First-principles data

compound & symmetry & case & functional & remark & result & experimental value \\
\hline
ordered Sc0.6In0.4N & #71 & - & DFT (LDA) & - & formation energy per atom -1.35 eV/atom & - \\
RuCo(10-10) surface & #164 & 9.2-Å-thick slab & DFT (PBE) & - & mean distance to the closest neighbouring atom 2.481 Å; slab thickness between the outermost nuclei 7.626 Å; closest atom–atom distance 2.400 Å & - \\
La2PtZnGe2 & #187 & neutral Ge vacancy (next to 3 Pt), 24-atom supercell, referenced to the pure elements & DFT (PBEsol) & - & defect formation energy 2.58 eV & - \\
MgCd5Te6 & P3m1 & Cu substituting for Cd (site 4 of 5), 1 in 15 & DFT (PBEsol) & - & energy of substitution 1.25 eV & - \\
CdCl2 & P-4m2 & sheet, 2 layers & PBE+D3 & - & electron affinity 4.46 eV & - \\
ordered MgS0.5Te0.5 & #156 & neutral S vacancy, 36 atoms/cell & hybrid DFT (HSE06) & - & calculated largest energy gap near the Fermi level 2.195 eV; calculated highest occupied to lowest unoccupied eigenvalue gap 2.195 eV & - \\
gold (Au) & - & (111)-oriented film, about 9 Å thick, with molybdenum in place of the outermost gold & DFT (PBEsol) & - & calculated band gap Eg 0.00 eV & - \\
Sb2Ge3O9 & #176 & - & HSE06@PBE & - & calculated band gap Eg 4.42 eV & - \\
Ga3Al2P2As3 & #44 & - & DFT (PBE) & - & a 3.994 Å; b 19.95 Å; c-axis lattice parameter 5.642 Å; density 4.061 g/cm^3; mean distance to the closest neighbouring atom 2.416 Å; closest atom–atom distance 2.384 Å & - \\
ZrCo6Si6 & P6/mmm & - & WC & - & calculated band gap Eg 0.00 eV & - \\
2H-tungsten telluride & #194 & nanosheet, 2L & vdW-DF-cx & - & electron affinity 3.84 eV & - \\
MnAu & #221 & Cr substitutional on Mn, 1 in every 16 substituted & DFT (PBEsol) & not the ground state; doubtful & near-Fermi-level density of states (DOS, window half-width ≈ 0.4 eV) 0.760 states/eV per atom; net spin magnetic moment per cell 61.5 Bohr magnetons & - \\
AuAlSn2 & P-3m1 & (11-20) surface, 6.8 Å film & DFT (PBEsol) & - & calculated band gap Eg 0.00 eV & - \\
MgCdZn2O4 & #38 & - & CHGNet 0.3.0+D3(BJ) (machine-learned potential) & - & volume 13.7 Å³ per atom & - \\
β-tin(IV) nitride(0001) surface & - & 5.2-Å-thick slab & hybrid DFT (HSE06) & - & ionisation energy 6.33 eV & Sn3N4 (Fd-3m): ionisation energy = 5.9 eV (film) \\
ordered Hf0.5Ti0.5 & #12 & - & DFT (r2SCAN) & - & near-Fermi-level density of states (DOS, window half-width ≈ 0.4 eV) 0.984 states/eV per atom & - \\
Al & Fm-3m & (110) surface, 7.1 Å film & PBE+D3(BJ) & - & near-Fermi-level density of states (DOS, window half-width ≈ 0.2 eV) 0.419 states/eV per atom & - \\
ordered SnS1.5Se0.5 & #44 & P substitutional on Se, 1 in every 4 substituted & DFT (r2SCAN) & doubtful: it includes the strain energy of another functional's geometry & energy of substitution 2.00 eV & - \\
rutile titania & #136 & neutral H interstitial, O-rich environment, 24 atoms per supercell & DFT (PBE) & doubtful: it includes the strain energy of another functional's geometry & defect formation energy 0.57 eV & - \\
Cu5NiSn2 & #25 & neutral Cu vacancy (site 2 of 3), 32 atoms/cell & DFT (PBE) & - & average outward displacement of the defect's nearest neighbors -0.016 Å; maximum atomic displacement in the host lattice 0.122 Å & - \\
IrCo4 & #12 & - & DFT (PBE) & - & formation energy per atom 0.05 eV/atom & - \\
ordered W0.5Mo0.5Te2 & #187 & Fe substitutional on W, 1 in every 4 substituted & DFT (PBEsol) & - & net spin magnetic moment per cell 2 Bohr magnetons; maximum local spin moment 2.019 Bohr magnetons & - \\
silver monoxide (AgO) & #88 & neutral Ag vacancy (2-fold site), Ag-rich environment, 32 atoms per supercell & PET-MAD-S 1.6 (machine-learned potential) & - & defect formation energy 1.33 eV & - \\
Sr4AlGa3Si4H4 & #156 & - & revPBE & doubtful: it includes the strain energy of another functional's geometry & formation energy per atom -0.36 eV/atom & - \\
ordered Sn0.375Si0.625 & #146 & - & DFT (r2SCAN) & - & density 4.512 g/cm^3; mean distance to the closest neighbouring atom 2.477 Å; a 10.06 Å; c-axis lattice parameter 6.248 Å; mean bond length at the Si site for 4-fold coordination 2.519 Å & - \\
InSc2AlO6 & #146 & - & DFT (PBEsol) & doubtful & mh* (harmonic average over directions) 1.742 mₑ & - \\
HfZrMo2Si2 & #26 & neutral O interstitial, 24-atom supercell, referenced to the pure elements & DFT (r2SCAN) & - & defect formation energy -2.67 eV & - \\
LaYH2O4 & Pm & neutral H interstitial, 32-atom cell & DFT (PBEsol) & - & net spin magnetic moment per cell 1 Bohr magnetons; maximum local spin moment 0.251 Bohr magnetons & - \\
Ti4InC2Sb & P-6m2 & neutral Ti-on-Sb antisite, 32-atom cell & DFT (r2SCAN) & - & near-Fermi-level density of states (DOS, window half-width ≈ 0.4 eV) 0.539 states/eV per atom & - \\
MgCd2ZnO4 & #6 & - & mBJ & - & calculated largest energy gap near the Fermi level 2.264 eV; calculated highest occupied to lowest unoccupied eigenvalue gap 2.264 eV & - \\
Fe3Pt4Ni5 & Pmmm & - & DFT (PBEsol) & - & formation energy per atom -0.16 eV/atom & - \\
CdHgZn2S4(11-20) surface & #156 & 5.9-Å-thick slab & DFT (PBEsol) & - & mean distance to the closest neighbouring atom 2.320 Å; slab thickness between the outermost nuclei 4.427 Å; closest atom–atom distance 2.236 Å & - \\